Simulation summary

Compound & Space group & Case & experimental value & Theory & Remark & Result \\
\hline
ordered Ta$_{0.5}$Nb$_{0.5}$C & P3m1, #156 & on the lattice of TaNbN2 & - & GGA-PBE & - & electronic DOS in a window of about ±0.2 eV centered on the Fermi energy 0.690 states/eV per atom \\
TiPtTe4 & P2/m & - & - & GGA-PBE & doubtful: it includes the strain energy of another functional's geometry & formation energy from the elements -0.50 eV/atom \\
Ti$_{2}$TaAlRu$_{4}$ & P4/mmm, #123 & - & - & r²SCAN & - & computed energy band gap 0.00 eV \\
Pb$_{2}$AlNbO$_{6}$ & P4/mmm, #123 & +1% uniaxial strain along [110] & - & GGA-PBE & - & total energy per atom referenced to zero strain 0.932 meV/atom; longitudinal stress in uniaxial tension (+) or compression (−) 2.437 GPa \\
SrAgMnAs$_{2}$ & I-4m2, #119 & - & - & r²SCAN & - & electronic DOS in a window of about ±0.2 eV centered on the Fermi energy 0.236 states/eV per atom; spin polarization near the Fermi level 76.15 %; maximum site-projected spin moment 3.986 μB \\
Pb$_{2}$GaNbO$_{6}$ & Amm2, #38 & - & - & AM05 & - & hole effective mass (harmonic mean over directions) 0.562 m_0 \\
RuNi & P4/nmm & - & - & GGA-PBE & - & electronic DOS in a window of about ±0.2 eV centered on the Fermi energy 1.374 states/eV per atom; Fermi velocity averaged over the Fermi surface 3.341 10⁵ m/s; unscreened plasma energy averaged over polarisation directions 6.771 eV; ω$_{p}$ (basal plane) 7.184 eV; free-carrier plasma energy in the c direction 5.860 eV; mean ρ$_{0}$ × λ over crystal directions 4.605 10⁻¹⁶ Ω m² \\
MnSn2 & I4/mcm & -0.75% biaxial strain in the (100) plane & unstrained MnSn2 (CuAl2 (C16) type, I4/mcm): ordered moment 2.36 μB (for Mn, 77 K, neutron diffraction) & LDA (VWN) & - & electronic DOS in a window of about ±0.2 eV centered on the Fermi energy 0.602 states/eV per atom; spin polarization near the Fermi level -31.68 %; maximum site-projected spin moment 2.012 μB \\
wurtzite zinc monoxide & P6$_{3}$mc, #186 & - & - & GGA-PBE & - & lowest q = 0 optical phonon frequency ν$_{opt}$ (minus sign if imaginary) 92.38 cm-1 \\
SnPSe$_{3}$ & P2$_{1}$/c, #14 & - & - & LDA & doubtful: the k-points may have missed a band edge, or a crossing of bands & conduction-band effective mass 0.48 m_0 \\
CsNbWO$_{6}$ & Imma, #74 & +4.5% biaxial strain in the (100) plane, other dimensions held & unstrained CsNbWO6 (alloy, Fd-3m): band gap 3.5 eV (diffuse reflectance) & GGA-PBE & - & computed energy band gap 2.52 eV \\
ordered SrPd$_{2}$AsSb$_{0.5}$P$_{0.5}$ & P4mm, #99 & +1.6% biaxial strain in the (100) plane & - & GGA-PBE & - & average volume per atom 21.1 Å^3/atom \\
HfTaB2 & P4/mmm & - & - & r²SCAN & - & formation energy from the elements -0.61 eV/atom \\
In$_{2}$AlAs$_{3}$ & I-4m2, #119 & -3.6% biaxial strain in the (110) plane, other dimensions held & - & GGA-PBE & - & mean nearest-neighbour (NN) spacing 2.524 Å; shortest In–neighbor distance in the first coordination shell 2.594 Å; distance from In to its farthest first-shell neighbor 2.604 Å \\
ScGa$_{2}$AlO$_{6}$ & Cm, #8 & - & - & GGA-PBEsol & doubtful & hole effective mass (harmonic mean over directions) 2.622 m_0 \\
Li$_{2}$Cu$_{2}$TeO$_{6}$ & C2/m, #12 & - & - & PBEsol+U & - & maximum site-projected spin moment 0.702 μB \\
ytterbium(II) telluride & Fm-3m, #225 & - & - & HSE06+SOC & - & computed E$_{g}$^dir 1.060 eV \\
Cu$_{2}$SnMoTe$_{6}$ & R3, #146 & - & - & RPBE & doubtful: it includes the strain energy of another functional's geometry & formation energy from the elements 0.03 eV/atom \\
ordered Zr$_{0.5}$Ti$_{0.5}$O$_{2}$ & F-43m, #216 & - & - & GGA-PBE & - & average volume per atom 28.0 Å^3/atom \\
rock-salt LaN & Fm-3m & - & - & HSE & - & computed energy band gap 0.81 eV \\
ScInAl$_{2}$O$_{6}$ & R3, #146 & -3% biaxial strain in the (0001) plane & - & PET-OMAD-S (machine-learned potential) & - & average volume per atom 9.6 Å^3/atom \\
BaMg2Bi2 & P-3m1 & - & - & HSE06@PBE & - & computed E$_{g}$^dir 1.003 eV \\
ordered Si$_{1.5}$Ge$_{0.5}$C & Imm2, #44 & -2% biaxial strain in the (001) plane & - & r²SCAN & doubtful & total energy per atom referenced to zero strain 9.906 meV/atom \\
CaMgAsCl & Pmm2, #25 & - & - & r²SCAN & - & formation energy from the elements -1.47 eV/atom \\
Al$_{3}$As$_{2}$Sb & P3m1, #156 & - & - & PET-MAD-S 1.6 (machine-learned potential) & - & lowest q = 0 optical phonon frequency ν$_{opt}$ (minus sign if imaginary) 55.66 cm-1 \\
ScTaPd$_{6}$ & P4/mmm, #123 & +3% uniaxial strain along [001] & - & LDA & doubtful & electronic DOS in a window of about ±0.2 eV centered on the Fermi energy 0.224 states/eV per atom \\
hafnium germanate & P-42$_{1}$m, #113 & +1.2% biaxial strain in the (001) plane & - & GGA-PBEsol & without LO-TO splitting & top zone-centre optical mode 789 cm-1 \\
tetragonal BaTiO3 & P4mm & - & - & SevenNet-0 (machine-learned potential) & - & structural energy difference relative to the Pm-3m form -12.15 meV/atom \\
ordered GaTe$_{0.5}$Se$_{0.5}$ & - & nanosheet, +2% uniaxial strain in its plane, at right angles to a shortest lattice vector, other dimensions held & - & r²SCAN & - & lowest q = 0 optical phonon frequency ν$_{opt}$ (minus sign if imaginary) 48.80 cm-1 \\
Li$_{4}$NiPdAs$_{4}$ & C2/m, #12 & - & - & PET-OMat-S (machine-learned potential) & - & average volume per atom 17.7 Å^3/atom \\
Pb$_{2}$SnTiO$_{6}$ & Pmm2, #25 & +1.6% biaxial strain in the (001) plane & - & LDA & - & conduction-band effective mass 0.71 m_0 \\
gamma-phosphorus(V) nitride & Imm2, #44 & -3.6% biaxial strain in the (001) plane & - & LDA & - & distance from N to its farthest first-shell neighbor 1.704 Å; strain along the (001) plane normal 1.191 % \\